Compound & Space group & Case & expt. & Theory & Remark & Result \\
\hline
reaction MoCp2(NH)* → MoCp(NH)* + (Cp)* on Mo/N-terminated β-Mo2N(001) & - & - & - & harmonic transition-state theory on rev-vdW-DF2 & this method missed its lab check on barriers; the barrier may be far too high, as the path may not begin at the reactant's lowest pose & log10 of the backward rate constant in s⁻¹ (300 °C, per site at unit coverages) -0.3 \\
interstitial O near the interface of amorphous HfO2 on amorphous SiO2 & - & 1.8 Å into the amorphous HfO2 from interface 2, bonded to 4 Hf at charge +2, bonded to 2 Hf + 1 Si at charge -2 & - & HISS & one site in one model; includes a wider rearrangement of the stack; the defect moves or rebonds away from this site; not converged with the cell's size; the same calculation in HSE06 missed its lab check & effective correlation energy U (charge +1) -0.86 eV; effective correlation energy U (charge 0) 1.48 eV \\
SiO$_2$(101) (α-cristobalite, single SiOH: 4.9 nm⁻²) & - & surface O atom (bonded to Si, and to Si of the adsorbate; 0.1 Å above the adsorbate-free surface's top heavy atom) beside the adsorbed product of the step O-SiH2(NEt2)* → O-SiH2(NHEt)* + CH2=CH2 (earlier: SiH2(NEt2)2 binds at O-H and loses NEt2 as HNEt2), coverage 0.61 per nm² & - & r2SCAN ΔSCF on r2SCAN+rVV10 geometries & its lab check passed, but had no case like this; the product may have lower forms & core-level O 1s binding energy (from the vacuum level of the adsorbate-free surface, calibrated to one measured line) 538.00 eV; core-level O 1s binding-energy shift (relative to the substrate's own line) 0.03 eV; initial-state part of the O 1s shift (relative to the substrate's own line) -0.04 eV; final-state (screening) part of the O 1s shift (relative to the substrate's own line) 0.07 eV \\
amorphous Al$_2$O$_3$ surface bearing 7.2 OH groups per nm² & - & reaction [C6H6N]* + Mo(NtBu)2(NMe2)2 → NMe2* + [C6H6N]Mo(NtBu)2(NMe2) (Mo(NtBu)2(NMe2)2 = bis(tert-butylimido)bis(dimethylamido)molybdenum) at a full inhibitor layer of aniline (bound by aniline + OH* → C6H6N* + H2O; 4.5 per nm²), 1.11 nm² cell, gas at 10 Pa & - & transition-state theory on r2SCAN+rVV10 & not checked against measurements; a higher saddle may lie on the way; a surface atom is drawn up, over an unknown barrier; an inhibitor lifts off the surface, over an unknown barrier; crowded by its periodic images; from a constrained structure, not a true saddle; includes a rearrangement of the surface; one patch of a glass that a learned potential made; the slab has a lower form; the top may be a constrained point on the way into the layer; with estimated vibrations & Arrhenius activation energy of the reaction from the adsorbed state (250 °C) 3.40 eV; log10 of the prefactor of the reaction from the adsorbed state in s⁻¹ (250 °C) 10.2; log10 of the rate constant of the reaction from the adsorbed state in s⁻¹ (250 °C) -22.6 \\
Al on Si's site in a stack of amorphous SiO2 between Mo(110) electrodes with 1.8 more O per nm² & - & 3.2 Å from the electrode's outer plane at interface 1, in the amorphous SiO2, at a site bonded to 4 O, 8.9×10¹³ per cm² & - & r2SCAN meta-GGA & one site in one model & number of Bader electrons that the electrode gains from the defect -0.35; length of the Al atom's shortest bond, to O 1.71 Å; Bader charge of the Al atom 2.58 e \\
gaseous Sn(tBu)(NMe2)3⁺ & - & doublet, cation of: (tert-butyl)tris(dimethylamido)tin & - & ωB97X-D3(BJ) & - & lowest Hirshfeld spin population on one dimethylamido ligand 0.00; highest Hirshfeld spin population on one dimethylamido ligand 0.96 \\
amorphous In-Ga-Zn oxide (In:Ga:Zn = 3:2:1) & - & O atom (bonded to 2 In and 1 Ga at 1.83 to 2.20 Å), defect-free, quenched sample 2 & - & r2SCAN meta-GGA & such values missed their lab check; a learned potential made the glass & quadrupole coupling C_Q of ¹⁷O 4.97 MHz; field-gradient asymmetry η 0.58 \\
m-ZrO$_2$($\bar{1}$11) hydroxylated with 4.5 bridging OH nm⁻² & - & reaction O-[C4H12NSi]* + Hf(NMe2)4 → O-Hf(NMe2)3* + [C4H12NSi]NMe2* (Hf(NMe2)4 = tetrakis(dimethylamido)hafnium) at a full inhibitor layer of bis(dimethylamino)dimethylsilane (bound by SiMe2(NMe2)2 + H* → SiC4H12N* + C2H7N; 2.3 per nm²), 1.33 nm² cell, gas at 10 Pa & - & transition-state theory on HSE06-D3(BJ)//r2SCAN+rVV10 & not checked against measurements; from a constrained structure, not a true saddle; the reference layer relaxed to a lower form; with estimated vibrations & Arrhenius activation energy of the reaction from the adsorbed state (250 °C) 4.02 eV; log10 of the rate constant of the reaction from the adsorbed state in s⁻¹ (250 °C) -31.7; log10 of the reaction probability per collision (250 °C) -45.7 \\
amorphous InGaZnO$_4$ (a-InGaZnO$_4$) & - & O atom (bonded to 1 In, 1 Ga and 2 Zn; 3.35 Å from the defect) at an O vacancy (charge +2; the missing O was bonded to 1 Ga and 2 Zn; nearest metals Zn at 2.2 Å, Ga at 2.5 Å, Zn at 2.8 Å, Ga at 3.1 Å and Ga at 3.5 Å) & - & r2SCAN meta-GGA & such values missed their lab check; a learned potential made the glass & quadrupole coupling C_Q of ¹⁷O 4.67 MHz; field-gradient asymmetry η 0.35 \\
CuAl2 & I4/mcm & θ phase structure & volume = 14.96 Å³/atom (diffraction) & r2SCAN meta-GGA & - & volume 14.3 Å³/atom \\
pristine Co(0001) & - & ordered monolayer of the carboxylic acid C13H26O2 (R-COOH → RCOO* + ½ H2, R = dodecyl), 5.44 molecules per nm², 2 per cell & - & r2SCAN+rVV10 on rev-vdW-DF2 geometries & this kind of calculation missed its lab check; such changes were mostly too negative & change in work function on coating -1.63 eV \\
(CH3)2NNH2 adsorbed on Mo(110) precovered with 1.8 CH2CHCHCH2 per nm² & - & 1.12 nm² cell & - & RPBE//rev-vdW-DF2 & the same calculation in rev-vdW-DF2 missed its lab check on clean surfaces & adsorption energy (negative if bound) -0.10 eV; change in adsorption energy from the clean surface (positive if weaker) 0.52 eV \\
amorphous HfO2 with 6.7 OH per nm² & - & N atom (bonded to 3 C, and to Hf of the surface) of intact adsorbed NEt3, coverage 0.84 per nm² & - & HSE06 ΔSCF on r2SCAN+rVV10 geometries & its lab check passed, but had no case like this; one small patch, and a learned potential made the glass & core-level N 1s binding energy (from the vacuum level of the adsorbate-free surface, calibrated to one measured line) 403.98 eV \\
second transition state in the aqueous cleavage of the Si-O bond of Si(OH)F2-OSiH3 (a cluster model of SiO2) by H2O2 (keeping its O-O bond) & - & 3 further explicit waters, etchant at 1 mol/L, associative path; at this point: H transfer & - & ωB97M-V/SMD//B3LYP-D4 & - & Si-O Wiberg bond order (bond to the leaving group) 0.43; intrinsic atomic orbital charge on the central Si 1.97 e; intrinsic atomic orbital charge on the leaving O -0.90 e \\
silicon & - & H in an interstitial position paired with a Sn substitutional, net spin 0 μB at charge +1 and 1 μB at charge 0, in a metastable form at charge +1 & - & HSE06 hybrid DFT & one charge is never the lowest (negative U); such values missed their lab check & relaxation energy (charge +1, from the geometry of charge 0) 0.10 eV; Huang Rhys factor (charge +1, from the geometry of charge 0) 8.2; effective phonon energy (charge +1, along the +1/0 configuration coordinate) 13 meV; relaxation energy (charge 0, from the geometry of charge +1) 0.14 eV; Huang Rhys factor (charge 0, from the geometry of charge +1) 9.1; effective phonon energy (charge 0, along the +1/0 configuration coordinate) 16 meV \\
Pt$_5$P$_2$ & C2/c, #15 & r2SCAN structure, axes b < c < a & - & LAK + Boltzmann transport with a constant mean free path & the same calculation in r2SCAN missed its lab check & apparent carrier density from the size of the mean Hall coefficient at 295 K 10.2 ×10²² cm⁻³; Hall mobility at 295 K per nm of mean free path 0.342 cm²/(V s) \\
AgCl(g) + e⁻ → Ag(g) + Cl⁻(g) & - & - & - & PBE0-D3(BJ)//ωB97X-D3(BJ) & not checked against measurements & thermochemical threshold energy at 0 K -0.42 eV \\
the reaction Al(N(CH3)2)3* + CoCl2* → Al(N(CH3)2)3Cl* + CoCl* on Al/Co-terminated CoAl(110) & - & - & - & harmonic transition-state theory on rev-vdW-DF2 & this method missed its lab check on barriers; the program warned about an electronic state; the barrier may be far too high, as the path may not begin at the reactant's lowest pose & log10 of the backward rate constant in s⁻¹ (300 °C, per site at unit coverages) 2.5 \\
B1 lanthanum antimonide & - & r2SCAN structure & - & r2SCAN meta-GGA & without dispersion, so weakly bound layers or chains may lie too far apart; its Fermi surface is small, so slight doping could change this greatly & ballistic conductance per area (across the (001) plane) 0.0236 ×10¹⁵ S/m²; ballistic conductance per area (across the (110) plane) 0.0247 ×10¹⁵ S/m²; ballistic conductance per area (across the (111) plane) 0.0251 ×10¹⁵ S/m² \\
the gas-phase dissociative ionization e⁻ + MeCHO → CH3CO + H⁺ + 2 e⁻ & - & parent molecule: acetaldehyde & - & PBE0-D3(BJ)//ωB97X-D3(BJ) & - & thermochemical threshold energy at 0 K 17.29 eV \\
NiSi(010) (clean surface, Pnma indexing, b = shortest axis) & - & C atom (in CH3; bonded to 3 H, and to Si of the surface) of reacted AlHMe2 (split into CH4Al (on Ni and Si) and CH3 (on Si)), coverage 0.89 per nm² & - & r2SCAN+rVV10 & the thin slab distorts; the surface is metastable, as it has a lower form; other products may be lower & bond length C-H 1.09 Å; bond length C-Si (to the surface) 1.89 Å; height above the adsorbate-free surface's top heavy atom 1.9 Å \\
4H-silicon carbide & P6$_3$mc, #186 & Si monovacancy paired with O replacing C, on the hexagonal site of C and the quasi-cubic site of Si, net spin 1 μB at charge +1 and 2 μB at charge 0 & - & r2SCAN meta-GGA & may be a broken-symmetry spin state; such energies were too low in their lab check & vertical emission energy if radiative (electron capture at charge +1) 1.74 eV; vertical photoionization energy (electron release from charge 0) 2.23 eV; vertical emission energy if radiative (hole capture at charge 0) 0.38 eV; vertical photoionization energy (hole release from charge +1) 0.87 eV \\
Ir(111) with 1.0×10¹⁴ cm⁻² O adsorbed on the terrace & - & etch step *Ir + *O → IrO(g) (the Ir is an adatom, and takes O from the terrace), 1.02 nm² cell & - & rev-vdW-DF2//r2SCAN+rVV10 & not checked against measurements; the open-shell product is less sure & desorption energy of the gaseous product 4.85 eV; desorption energy of the gaseous product (from its lowest adsorbed form found) 5.99 eV \\
an isolated pair of neutral Ne and Ta atoms & - & lowest electronic state found, relative to the separate atoms & - & scalar-relativistic PBE0 & not checked against measurements; lacks spin-orbit coupling, which matters here & interaction energy (2.4 Å apart) 0.351 eV; interaction energy (2.6 Å apart) 0.213 eV; interaction energy (2.8 Å apart) 0.127 eV; interaction energy (3 Å apart) 0.072 eV \\